compound & symmetry & system & functional & remark & static εr & lab value \\
\hline
KAgO2 & Cmcm & - & PBEsol & - & 7 & - \\
Lu2YLaO6 & P-3m1 & - & PBE & - & 24 & - \\
CdRh2O4 & Fd-3m & on the lattice of ZnRh2O4 & PBEsol & doubtful & 12 & - \\
Al3P2As & I-4m2 & - & PBE & - & 11 & - \\
orthorhombic ZnGeN2 & Pna21 & - & PBEsol & - & 11 & - \\
HfZr3O8 & C222 & +3% biaxial strain in the (100) plane & LDA & - & 14 & - \\
cubic Na3SbSe4 & - & - & PBE & doubtful & 15 & - \\
ordered Ga0.5Al0.5N & Pmc21 & - & r2SCAN & - & 9 & - \\
NaO3Br & P213 & - & PBEsol & - & 6 & static permittivity 5.7 (298 K, unclamped, at 1 kHz) \\
ThOSe & P4/nmm & - & PBEsol & doubtful & 25 & - \\
Al3LuO6 & R3 & - & PBEsol & - & 13 & - \\
perovskite-type NbRbO3 & Amm2 & (001) biaxial strain, ε = -3% & PBEsol & - & 24 & unstrained NbRbO3 (Amm2): static permittivity 76 (powder, 200 K, dielectric measurement) \\